crystal & space group & case & functional & remark & result & lab value \\
\hline
PdSiS2Te & C2/m & - & HSE & - & calculated smallest valence-to-conduction band gap at the same k-point 2.107 eV & - \\
InAlPAs & R3m, No. 160 & - & WC & - & calculated band gap 0.65 eV & - \\
Hf3Pt2FeAl3 & P-62m & - & optB88-vdW & doubtful & density of states within about 0.2 eV of the Fermi energy 0.519 states/eV per atom & - \\
Ag$_{8}$In$_{3}$Sn & R3m, No. 160 & +3% [0001] uniaxial strain & r²SCAN & - & cell volume per atom 20.4 Å³ per atom & - \\
Nb$_{2}$MoCo$_{6}$Al$_{3}$ & P4/mmm, No. 123 & - & mBEEF & - & density of states within about 0.4 eV of the Fermi energy 0.588 states/eV per atom & - \\
FeSeSN3Cl2 & P-1 & - & LAK & - & largest local spin magnetic moment μ$_{spin}$ 3.082 μ_B & - \\
Sr2TiNbO6 & I4/m & - & optPBE-vdW & - & formation enthalpy -3.29 eV per atom & - \\
GdPd$_{3}$B & Pm$\bar{3}$m, No. 221 & - & r²SCAN & doubtful & cell volume per atom 16.0 Å³ per atom & volume 14.25 Å³/atom (diffraction) \\
GdPd$_{2}$In$_{3}$ & P6/mmm, No. 191 & - & GGA-PBEsol & - & volumetric mass density 9.457 g cm⁻³; mean NN distance 2.848 Å; cell parameter a 5.734 Å; length of lattice vector c 4.407 Å; mean bond length between the In site and its 8 nearest neighbours 2.811 Å & - \\
Sn$_{2}$CdO$_{2}$I$_{2}$ & C2/m, No. 12 & - & vdW-DF-cx & - & calculated smallest valence-to-conduction band gap at the same k-point 1.684 eV & - \\
rock-salt GaP & Fm$\bar{3}$m, No. 225 & - & WC+SOC & - & calculated band gap 0.00 eV & GaP (phase not stated): band gap 2.25 eV (300 K, thermal band gap) \\
Ba$_{3}$Bi$_{2}$C$_{7}$ & I4/mmm, No. 139 & - & DFT-LDA & - & calculated band gap 0.00 eV & - \\